Crystal & Symmetry & Case & measured & Functional & Remark & Result \\
\hline
Mg2Sb3I & C2/c & - & - & r2SCAN+rVV10 & - & bulk modulus 28 GPa \\
Cu3PS2Se2 & No. 42 & - & - & hybrid DFT (HSE06) & - & theoretical lowest direct bandgap 1.50 eV; theoretical Eg (with SOC) 1.34 eV \\
Al2BaHfO6 & No. 2 & - & - & DFT (r2SCAN) & - & density 5.52 g/cm3; energy relative to competing phases 35 meV atom⁻¹; atomization energy per atom 6.72 eV atom⁻¹ \\
Al2Hf2O7 & No. 227 & - & - & DFT (PBEsol) & - & mean atomic volume 9.9 Å³/atom \\
lead-tin yellow type I (O4Pb2Sn) & No. 135 & - & - & r2SCANh & - & net magnetic moment μ 0.00 Bohr magnetons per atom \\
As2CoO4 & No. 135 & - & - & r2SCAN+U & - & bulk modulus 66 GPa \\
BeCo3Ge3Ni2 & No. 193 & - & - & DFT (r2SCAN) & - & bulk modulus 181 GPa \\
Hg3Ra5Sb & No. 63 & - & - & r2SCAN+D4 & - & density 8.05 g/cm3; energy relative to competing phases 57 meV atom⁻¹; density of states at the Fermi level 0.58 per eV per atom \\
LiY7Cu16O32 & P1 & - & - & hybrid DFT (HSE06) & the magnetic order is undecided & net magnetic moment μ 0.04 Bohr magnetons per atom \\
MgO6Ta2 & No. 136 & - & - & DFT (r2SCAN) & - & elastic shear modulus 102 GPa; Young's modulus E 259 GPa \\
(001)-oriented Au2Ni9O13 surface & No. 8 & slab: large & - & DFT (r2SCAN) & - & adsorption energy of NH3 calculated with the r²SCAN functional -2.09 eV \\
Al4BeCuLi3MgS8Se2 & No. 1 & - & - & DFT (r2SCAN) & - & elastic shear modulus 27 GPa; Young's modulus E 71 GPa \\
(010)-oriented Cr4Nb9S16 surface & No. 5 & - & - & DFT (r2SCAN) & - & surface energy σ 1.06 J/m2 \\
GeTiZr & No. 129 & - & - & DFT (r2SCAN) & - & net magnetic moment μ 0.00 Bohr magnetons per atom \\
(110)-oriented Mg5O7Zn2 surface & No. 36 & - & - & DFT (r2SCAN) & - & surface energy σ 1.37 J/m2 \\
(102)-oriented LiNaSnTe2 surface & No. 62 & - & - & r2SCAN+rVV10 & - & surface energy σ 0.30 J/m2 \\
(110)-oriented ClI2La surface & No. 87 & - & - & r2SCAN+rVV10 & - & surface energy σ 0.13 J/m2 \\
CdIn2GeN4 & I-42m & - & - & hybrid DFT (HSE06) & - & Nv*K* for holes (HSE06) 1.6; mh* in the lightest direction (HSE06) 0.56 m0; largest principal hole effective mass (HSE06) 1.13 m0; HSE06 minimum direct VB1–VB2 splitting near the VBM 0.09 eV; assured p-type complexity factor at the HSE06 level 1.6; assured DOS mass md* for holes from HSE06 1.14 m0 \\
Cs2O12Te3Zr & No. 212 & - & - & DFT (r2SCAN) & - & ΔEf -1.77 eV atom⁻¹ \\
Zr3Pt2CuIn2Sb & I-4m2 & - & - & HSE06 with spin-orbit coupling & - & SOC-included electronic gap at the HSE06 level 0.45 eV; signed inversion gap at the HSE06 level (positive if normal, negative if inverted) 0.66 eV \\
O2Pb & No. 10 & - & O2Pb (tetragonal, P42/mnm): formation enthalpy = -276.6 kJ/mol (293 K) & DFT (r2SCAN) & - & ΔEf -0.90 eV atom⁻¹ \\
YB2C2 & P4/mbm & (101) surface & - & DFT (r2SCAN) & - & surface energy σ 1.91 J/m2 \\
Ga6GdO36Y17 & No. 8 & - & - & DFT (r2SCAN) & the magnetic order is undecided & highest magnetic moment on any atom 6.85 Bohr magnetons; saturation magnetic polarisation Js 0.10 T; energy gain of the FM state over the most stable alternative spin configuration 0.0 meV per magnetic atom \\
(10-14)-oriented C2ScW surface & No. 194 & - & - & DFT (r2SCAN) & - & work function 4.20 eV \\
CeO6Sr2Zr & No. 14 & - & - & DFT (r2SCAN) & - & density 5.60 g/cm3; energy relative to competing phases 23 meV atom⁻¹; atomization energy per atom 6.53 eV atom⁻¹ \\
SnGe2S5 & R3m & - & - & r2SCAN+rVV10 & - & net magnetic moment μ 0.00 Bohr magnetons per atom \\
C4Sc4Ta & No. 12 & - & - & DFT (r2SCAN) & the magnetic order is undecided & highest magnetic moment on any atom 0.06 Bohr magnetons; saturation magnetic polarisation Js 0.10 T; absolute spin polarisation at the Fermi level 21 % \\
Bi(OH)2F & Pmmn & scheme: MBD-FI, parts: layers & - & HSE06+MBD-FI (on r2SCAN+D4's structures) & - & HSE06+MBD-FI exfoliation energy 32.0 meV Å⁻² \\
CaSc2O4 & Cmcm & - & CaSc2O4 (Pnma): volume = 11.80 Å³/atom (diffraction) & DFT (r2SCAN) & - & mean atomic volume 11.8 Å³/atom \\
Ac3O7V & No. 173 & Sr_Ac defect & - & r2SCAN, against HSE06's band edges & - & acceptor level position above Ev 1.14 eV; energy separation between the deepest defect level and the nearest band edge 1.14 eV \\
(001)-oriented Cu2Sb-type AsFeMn surface & - & slab: large & - & RPBE & - & H adsorption energy (RPBE) 0.38 eV; ΔE_CO* (RPBE) -0.92 eV; RPBE adsorption energy of H relative to that of CO 1.30 eV \\
O12Pb4TiZr3 & No. 6 & - & - & DFT (r2SCAN) & - & bulk modulus 126 GPa \\